At the r2SCAN meta-GGA level, ZnPt(CN)4 (P-42m, No. 111) shows an enthalpy of formation of 0.1 eV per atom.
At the r2SCAN meta-GGA level, LiCa2GeN3 (C2/c, No. 15) shows an enthalpy of formation of -0.8 eV per atom.
According to HSE06 hybrid DFT, SrCdAsH (P3m1) has an enthalpy of formation of -0.7 eV per atom.
At the r2SCAN meta-GGA level, ZrTiO4 (P21212) shows an enthalpy of formation of -3.5 eV per atom. In the lab, ZrTiO4 (alloy, Pbcn) shows a formation enthalpy of -2024 kJ/mol (298 K, oxide-melt solution calorimetry).
At the r²SCAN+rVV10 level, LiSnI3 (Imm2) shows an enthalpy of formation of -0.8 eV per atom.
At the HSE06+D3 level, AgBr (P4/nmm, No. 129) shows an enthalpy of formation of -0.4 eV per atom. In experiments on AgBr (Fm-3m), the formation enthalpy is -23.99 kcal/mol (298 K).
According to r²SCAN+rVV10, Ag3TeI (Pc, No. 7) has an enthalpy of formation of -0.1 eV per atom.
According to r2SCAN meta-GGA, Ra2MgF6 (I4/mmm, No. 139) has an enthalpy of formation of -4.0 eV per atom.